Crystal & Space group & System & Method & Remark & Result & lab value \\
\hline
trigonal HfZrSnSe$_{6}$ (hafnium zirconium tin selenide) & P3m1 & - & vdW-DF-cx & - & calculated energy gap between occupied and unoccupied states 0.147 eV & - \\
LaSiGeNbO8 & I-4m2 & - & r2SCAN & doubtful & harmonic mean of the directional hole effective masses 1.133 m_e & - \\
MgSnAs$_{2}$ (magnesium tin arsenide) & - & (11$\bar{2}$0) slab, ≈9-Å-thick layer with the outermost As substituted by P, indices in the ordered crystal's lattice basis & HSE06 & - & calculated VBM–CBM gap 1.2 eV & - \\
Mo & Im-3m & (110) surface, 15.7 Å film & WC & - & calculated VBM–CBM gap 0.0 eV & bulk Mo (Im-3m): band gap = 0 eV (a metal, no gap) \\
rhombohedral TiMoS$_{4}$ (titanium molybdenum sulfide) & R3m & As dopant on a S site (AsS) (site 2 of 4), on 1 of 16 sublattice sites & LDA & - & average DOS within approximately ±0.4 eV of the Fermi level 0.337 states/eV per atom & - \\
cubic ordered Al$_{0.75}$Ga$_{0.25}$N & Pm$\bar{3}$m & Se dopant on a N site (SeN) (next to 6 Al), on 1 of 16 sublattice sites & LDA & doubtful & net μ$_{spin}$ per cell 0.333 μ_B; largest local magnetic moment (spin contribution) 0.028 μ_B & - \\
rhombohedral ordered CdS$_{0.75}$Te$_{0.25}$ & R$\bar{3}$m & (11$\bar{2}$0) slab, film 3.9 angstroms in thickness & AM05 & - & calculated VBM–CBM gap 1.3 eV & - \\
Ti3Co3Si2Ge & P-6 & - & PBEsol & - & E$_{f}$ -0.8 eV/atom & - \\
hexagonal B$_{4}$P$_{3}$N & P6$_{3}$mc & - & PBEsol & - & calculated VBM–CBM gap 0.6 eV & - \\
orthorhombic MoFe$_{2}$B$_{4}$ (molybdenum iron boride) & Immm & - & PBEsol & - & volume 8 Å3/atom & volume = 8.47 Å³/atom (diffraction) \\
hexagonal tin (Sn) & P6$_{3}$/mmc & Sb on a lattice site (SbSn) (site 1 of 2), 12.5% Sb-doped & PBEsol & doubtful & lattice parameter c 15.09 Å & - \\
Ni4BiAs3P4 & P1 & - & AM05 & doubtful: it includes the strain energy of another functional's geometry & enthalpy of mixing ΔH$_{mix}$ from the Pca21 end members NiAsP and NiBiP 36.47 meV per atom & - \\